MoRb2O2S2(001) surface in C2/c, #15, 8.4-Å-thick slab by r²SCAN+SOC → theoretical VBM–CBM gap 2.75 eV
In4GaN5 in Imm2 by DFT-r2SCAN (remark: doubtful: the gap is so narrow that the bands may be crossed or inverted) → theoretical VBM–CBM gap 0.12 eV [measured: Ga0.2In0.8N (alloy, P63mc): band gap 0.98 eV (film, 10 K, photoluminescence)]
Co2PdGe2(100) surface in P4/mbm, #127, 10.2-Å-thick slab by DFT (LDA) → theoretical VBM–CBM gap 0.00 eV
HgAg2I4 in I-42m, #121 by DFT-HSE06 → theoretical VBM–CBM gap 2.36 eV [measured: HgAg2I4 (I-4): band gap 2.45 eV (nanostructure, diffuse reflectance)]
Co5Ta(100) surface in Cmmm, #65, 5.3-Å-thick slab by DFT (LDA) → theoretical VBM–CBM gap 0.00 eV
TiSiO4(100) surface in P-421m, #113, 8.7-Å-thick slab by PBEsol+DMFT → theoretical VBM–CBM gap 3.12 eV
CaPS3 in C2/m, sheet, 1 layer by HSE06+D3(BJ) → theoretical VBM–CBM gap 3.74 eV
Sc6Te5 in C2/m by DFT-HSE06 → theoretical VBM–CBM gap 0.00 eV
ordered In0.5Al0.5Cl3 in C2, #5, 2D slab, 4L by HISS → theoretical VBM–CBM gap 6.04 eV
PbCa2Br6(10-10) surface in P-31m, #162, 12.6-Å-thick slab by DFT (LDA) → theoretical VBM–CBM gap 3.45 eV
MgCaSrAsSb(100) surface in Cmc21, #36, 4.5-Å-thick slab by DFT-HSE06 → theoretical VBM–CBM gap 0.95 eV
Hf2PdCu2 in P4/mbm, (100) surface, 6.8 Å film by OFR2 → theoretical VBM–CBM gap 0.00 eV
ZrAg5 in C2/m, (110) surface, 11.0 Å film by DFT-HSE06 → theoretical VBM–CBM gap 0.00 eV
Au2Sn in I4/mmm, (101) surface, 6.8 Å film by DFT (LDA) → theoretical VBM–CBM gap 0.00 eV
AlCu6Co(11-20) surface in R-3m, #166, 4.0-Å-thick slab by HISS → theoretical VBM–CBM gap 0.00 eV
Cu2LiSbS4 in Pc, #7 by DFT-HSE06 → theoretical VBM–CBM gap 1.05 eV